When a Ni interstitial (Ni_i) in bismuth sulphide (space group #62) is calculated with r²SCAN+rVV10, against HSE06's band edges, the defect's donor level, below the conduction-band bottom is 0.52 eV and the defect's deepest level, from the nearer band edge is 0.76 eV.
We ran r²SCAN+rVV10 on Ag2CdGeTe4(102) surface (space group #82) and found that its semilocal electron affinity is 4.65 eV and its semilocal ionisation energy is 5.14 eV.
When the (112) surface of Lu-Ni-Zn compound Lu2Ni2Zn (space group #71) (slab: large) is calculated with RPBE, the adsorption energy of H by RPBE is -0.58 eV.
When Zn2Ge2AsP3 (space group #5) is calculated with a search for surface states (r²SCAN), the calculated reach of empty surface states into the gap is 0.72 eV, the calculated reach of filled surface states into the gap is 0.00 eV and the calculated part of the gap that surface states fill is 0.72 eV.
We ran r²SCAN+rVV10 on a neutral Se monovacancy (V_Se) in CdAlSbSe (space group #160) and found that its change of the net moment by a vacancy is 0.00 μB.
We ran r²SCAN on the Pd-Hg compound PdHg (space group #198) and found that its volume is 18.1 Å³ per atom. Experimentally, PdHg (P4/mmm) has a volume of 16.95 Å³/atom (diffraction).
We ran r²SCAN+rVV10 on the (001) surface of La-Pb-Sn compound La5Pb2Sn2 (space group #64) and found that its surface energy is 0.97 J/m².
We ran r²SCAN on Ga8As7P (space group #216) and found that its shear modulus is 49 GPa and its Young's modulus is 120 GPa.